Calculated properties

Crystal	Symmetry	Case	Method	Remark	Result	experiment
rhombohedral SrPtAl$_2$	R-3m	-	r2SCAN+SOC	doubtful: it includes the strain energy of another functional's geometry	formation energy -0.80 eV/atom	-
tetragonal NiIn$_2$	I4/mcm	-	TM	-	formation energy -0.19 eV/atom	-
orthorhombic V$_6$Mo$_3$AlZn$_2$	Immm	-	PBEsol	-	density 7.579 g/cm³; mean distance to the nearest neighbour 2.600 Å; lattice constant a 4.265 Å; lattice constant b 6.038 Å; lattice constant c 12.78 Å; mean distance from Al to its 8 nearest neighbours 2.631 Å	-
hexagonal KYO$_2$	P6$_3$/mmc	-	LDA	-	static dielectric constant 12.9	-
orthorhombic C1 Hf2 Mo1 N2	Imm2	-	PBEsol	-	density of states within about 0.2 eV of the Fermi level 0.392 states/eV per atom; shear modulus (Hill average) 151.5 GPa; Young's modulus (Hill average) 384.3 GPa; Drude plasma energy (mean over directions) 4.742 eV; resistivity times mean free path, ρλ (mean over directions) 12.23 10⁻¹⁶ Ω m²; Poisson's ratio (Hill average) 0.268	-
orthorhombic CdHgSSe	Pmm2	-	GW (G₀W₀@r2SCAN)	-	calculated band gap 0.65 eV	-
Ti2Pd	P4/nmm	-	MS-B86bl	-	volume 16.4 Å³/atom	Ti2Pd (I4/mmm): volume = 16.00 Å³/atom (diffraction)
hexagonal Zr$_2$AgAuZn$_2$	P-6m2	-	PET-MAD-S 1.6 (machine-learned potential)	-	elastic constant C44 37.09 GPa; Poisson's ratio (Hill average) 0.329; longitudinal speed of sound in a polycrystal 4.049 km/s; transverse speed of sound in a polycrystal 2.042 km/s; elastic Debye temperature 260.6 K	-
ilmenite CdSnO$_3$	R-3	+0.75% [11-20] uniaxial strain	r2SCAN	-	calculated band gap 1.77 eV	unstrained CdSnO3 (ilmenite, R-3): band gap = 3.07 eV
monoclinic Li$_2$YScSe$_4$	P2/m	-	r2SCAN+D3(BJ)-ATM	-	volume 21.5 Å³/atom	-
Ba2AlTaO6	Fm-3m	-	HSEsol+SOC	-	calculated smallest direct gap 5.073 eV	-
CaCoPtO6	P312	on the lattice of CaIrPtO6	r2SCAN+rVV10	-	density of states within about 0.2 eV of the Fermi level 0.459 states/eV per atom; spin polarisation near the Fermi level -96.14 %; largest spin moment on one atom 0.977 μB	-
tetragonal BaSrCa$_2$P$_2$O	I4mm	-0.5% [001] uniaxial strain	HSE06	-	calculated smallest direct gap 1.478 eV; energy relative to the unstrained cell 0.164 meV/atom; uniaxial stress, positive in tension -0.431 GPa	-
hexagonal VNi$_5$	P-62m	-	PBEsol	-	lowest optical phonon at the zone centre (negative if imaginary) 162.5 cm⁻¹	-
tetragonal Ni$_2$AuCu$_3$	P4/mmm	-	WC	doubtful: the average over energy may be far from the value at the Fermi level itself, and can even change the other way	density of states within about 0.2 eV of the Fermi level 0.711 states/eV per atom	-
rhombohedral ordered ZnS$_{0.5}$Te$_{0.5}$	R3m	+5.4% [0001]/[1-100] shear strain	Stillinger-Weber (force field)	-	lowest optical phonon at the zone centre (negative if imaginary) 43.35 cm⁻¹	-
monoclinic Ga$_4$NP$_2$As	Cm	-	HSE06	-	calculated band gap 0.46 eV	-
rhombohedral GeSc$_2$STe$_3$	R3m	biaxial ε$_∥$ = +1%, (0001) plane	rVV10	-	density of states within about 0.2 eV of the Fermi level 0.280 states/eV per atom; energy relative to the unstrained cell 1.592 meV/atom; mean in-plane stress, positive in tension 0.920 GPa	-
B20 NiSi	P213	-3% biaxial strain in the (001) plane	PBEsol	-	lowest optical phonon at the zone centre (negative if imaginary) 89.00 cm⁻¹	-
monoclinic In$_5$GaN$_6$	P2/m	-	HSE06	-	density 8.411 g/cm³; mean distance to the nearest neighbour 2.252 Å; lattice constant a 5.605 Å; lattice constant b 3.235 Å; lattice constant c 7.925 Å; β of the conventional cell 90.06 °	-
ErMnIr4	F-43m	-	PBEsol+DMFT	not the ground state	largest lasting moment of a d shell in the paramagnet 4.122 μB; largest instantaneous moment of a d shell 4.195 μB	-
cubic Si	Ia-3	at a pressure of 2 GPa	r2SCAN	-	bulk modulus 102 GPa	Si (Si-III (bc8), Ia-3): bulk modulus = 117 GPa (pressure derivative fixed at 5, compression)
monoclinic ScAl$_3$GeO$_8$	Cm	-	r2SCAN	-	mean electron effective mass 0.74 m_e	-
KAu2SbSe4	I-42m	-	rev-vdW-DF2	-	formation energy -0.22 eV/atom	-
CdZn2In2O6	R3m	at 5 GPa	MACE-MPA-0 (machine-learned potential)	-	volume 13.5 Å³/atom	-
orthorhombic GaAlBP$_3$	Imm2	-	PET-MAD-S 1.6 (machine-learned potential)	-	shear modulus (Hill average) 68.57 GPa; Young's modulus (Hill average) 167.8 GPa; Poisson's ratio (Hill average) 0.224; Vickers hardness (empirical estimate) 10.35 GPa; longitudinal speed of sound in a polycrystal 7.740 km/s; transverse speed of sound in a polycrystal 4.617 km/s	-
cotunnite (PbCl$_2$)	Pnma	at a pressure of 2 GPa	r2SCAN	-	volume 25.1 Å³/atom	PbCl2 (Pnma) at ambient pressure: volume = 25.91 Å³/atom (diffraction)
tetragonal FeCu$_2$Sn$_4$	I4/mmm	-	PET-OMat-S (machine-learned potential)	-	lowest optical phonon at the zone centre (negative if imaginary) -62.91 cm⁻¹	-
Ta2WMo	F-43m	-	TPSS	-	density of states within about 0.2 eV of the Fermi level 0.712 states/eV per atom; mean Fermi velocity 6.708 10⁵ m/s	-
tetragonal YIn$_3$	I4/mmm	-	r2SCAN	-	calculated band gap 0.00 eV	YIn3 (L1_2, Pm-3m): band gap = 0 eV (a metal, no gap)
orthorhombic TaNb$_5$Cd$_3$Ag	Amm2	-	PBEsol	-	longitudinal speed of sound in a polycrystal 4.508 km/s; transverse speed of sound in a polycrystal 2.301 km/s; elastic Debye temperature 291.5 K	-
cubic V$_3$Si	-	-3% [110] uniaxial strain	WC	-	density of states within about 0.2 eV of the Fermi level 1.359 states/eV per atom	-